Computed values

We ran PBE on AlGa3As4 (Amm2, orthorhombic) and found that its lattice constant a is 4.077 Å, its unit-cell parameter b is 8.147 Å and its unit cell dimension c is 11.50 Å.
We ran GFN1-xTB (tight binding) on 4H-NbSe2 (P-6m2) and found that its electronic density of states near the Fermi level (within about 0.4 eV) is 1.053 states/eV per atom.
When substitutional Ga on the Ti site in a sheet of TiZrP2Cl2 (1 of 6 replaced) is calculated with PBEsol, the substitutional energy is 2.2 eV.
We ran PET-MAD-S 1.6 (machine-learned potential) on Cu2Zn3Ca (P6/mmm, hexagonal) and found that its formation energy from the elements is -0.3 eV atom⁻¹.
When RbCsTeBr6 (F-43m, cubic) is calculated with PBEsol, the volume per atom is 35 Å³/atom.
When a two-dimensional crystal of Ga2SbAs (P4mm, tetragonal) (3-layer slab) is calculated with LDA (remark: doubtful), the electron work function is 5.2 eV.
We ran PBE on the (110) face of In2PAs (I-42d, tetragonal) (slab thickness = 4.3 Å) and found that its ionization potential (IP) is 5.3 eV.
We ran r2SCAN on the (110) surface of HfPtBi (I4mm) (9.7 Å film) (remark: doubtful) and found that its electronic density of states near the Fermi level (within about 0.2 eV) is 0.288 states/eV per atom.
We ran PBEsol on a neutral missing O atom in CdAs2O6 (P-31m, trigonal) (cell size N_atoms = 27) and found that its calculated largest gap near E_F is 1.328 eV and its calculated energy separation between the highest filled and lowest empty states is 1.328 eV.
When a two-dimensional crystal of BiAgPCl (R3m, rhombohedral) (1L nanosheet) is calculated with r2SCAN+D3(BJ), the calculated electronic band gap is 0.5 eV.
We ran PBE on substitutional B on the Be site in Be4TeO7 (F-43m, cubic) (1 of 16 replaced) and found that its lattice constant a is 7.675 Å, its average nearest-neighbor distance at the 4-coordinate dopant site is 1.509 Å and its lattice volume change on a per-atom basis is 0.627 %.
We ran PBEsol on Mo (Im-3m) and found that its electronic density of states near the Fermi level (within about 0.4 eV) is 0.639 states/eV per atom, its direction-averaged ω_p is 8.833 eV and its ρ_0λ averaged over transport directions is 5.870 10⁻¹⁶ Ω m². As measured, Mo (Im-3m) has a plasma energy of 7.5 eV. As measured, Mo (Im-3m) has a product of resistivity and mean free path of 7.7 10⁻¹⁶ Ω m² (film, 295 K, by Fuchs' model, Fuchs-Sondheimer fit of resistivity against thickness).
We ran HSE06@PBE on neutral antisite Y on the In sublattice (site 2 of 2) in GaAl2In2Y3N8 (Cm, monoclinic) (cell size N_atoms = 32) and found that its calculated largest gap near E_F is 2.400 eV and its calculated energy separation between the highest filled and lowest empty states is 2.400 eV.
When AuRuGe2 (Pmn2_1, orthorhombic) is calculated with PBEsol, the calculated electronic band gap is 0.0 eV.
We ran r2SCAN on SnGe (P6_3mc, hexagonal) and found that its volume per atom is 29 Å³/atom.
We ran LDA on the (100) face of PtZrGe2 (Pmn2_1, orthorhombic) (slab thickness = 6.1 Å) (remark: doubtful: it includes the strain energy of another functional's geometry) and found that its surface formation energy is 1.5 J m⁻².
When the (100) surface of In2GaAl3As6 (C2/m) (20.4 Å film) is calculated with LDA, the electron work function is 4.7 eV.
We ran rev-vdW-DF2 on CdPb3O4 (P4mm) and found that its lattice constant a is 4.158 Å, its unit cell dimension c is 8.900 Å, its density is 8.613 g/cm³, its mean NN distance is 2.307 Å and its average interlayer distance d is 8.900 Å.
We ran PBEsol on a (110) surface slab of ScSe (about 12 Å thick, with tellurium in place of the outermost selenium) and found that its electronic density of states near the Fermi level (within about 0.2 eV) is 0.589 states/eV per atom.
We ran PBEsol on a neutral missing Al atom in CuAl (P4/mmm, tetragonal) (+1.5% biaxial strain in the (001) plane, 32-atom supercell) and found that its electronic density of states near the Fermi level (within about 0.4 eV) is 0.275 states/eV per atom.
We ran SevenNet-l3i5+D3(BJ) (machine-learned potential) on a neutral vacancy in t-Te (vs. pure elements, 27 atoms/cell) and found that its defect formation energy is 0.7 eV. Experimentally, Te (P3121) has a vacancy formation energy of 0.8 eV (single crystal, approximate, from quenched-in acceptor concentration attributed to vacancies, quenching).
When zinc-blende BP (F-43m) is calculated with PBE0, the calculated electronic band gap is 2.9 eV. In experiments on it, the band gap is 2.2 eV (powder, optical spectroscopy).
When the (010) face of GaTi2Si (Pmc2_1, orthorhombic) (slab thickness = 10.2 Å) is calculated with PBE, the electronic density of states near the Fermi level (within about 0.2 eV) is 1.088 states/eV per atom.
When the (010) face of WNb (Cmmm, orthorhombic) (slab thickness = 6.7 Å) is calculated with WC, the electronic density of states near the Fermi level (within about 0.2 eV) is 0.972 states/eV per atom.